r2SCAN+rVV10 gives NaCaTaSe2S2 (Pnma) a volume of 27.7 Å³ per atom.
r2SCAN+rVV10 gives CdInAlTe4 (I-4) a computed Kane energy parameter of the lowest vertical band-to-band transition of 9.30 eV and a computed absorption onset relative to the band gap of 0.13 eV.
r2SCAN+rVV10 predicts that double perovskite Cs2AgAsBr6 has a conduction-band effective mass of 0.27 m₀.
r2SCAN+rVV10 gives Ca2RhH6 (Fm-3m) a magnetization M of 0.00 μB/atom.
r2SCAN+rVV10 predicts that thallium vanadium sulfide (Tl3VS4) (I-43m) has a volume of 26.4 Å³ per atom. Experiment gives Tl3VS4 (I-43m) a volume of 26.41 Å³/atom (diffraction).
r2SCAN+rVV10 gives LaIr4Sn3As9 (R3) a magnetization M of 0.00 μB/atom.
r2SCAN+rVV10 predicts that GeCl2 (Pnma) has a highest zone-centre vibrational wavenumber excluding the longitudinal-optical (LO) shift of 321 cm-1, a position of the strongest Raman peak between 120 and 400 cm⁻¹ of 273 cm-1, a Raman scattering efficiency of the strongest peak in the 120–400 cm⁻¹ range of 584.2 10⁻⁹ per cm and steradian, a total Raman efficiency S_tot in the 120–400 cm⁻¹ window without LO lines of 1288.5 10⁻⁹ per cm and steradian and a peak area of the strongest Raman mode in the 120–400 cm⁻¹ region normalized to the area of the entire spectrum of 32 %.
r2SCAN+rVV10 predicts that Ac3GaBr3 (Pm-3m) has a ΔHf of -1.54 eV per atom.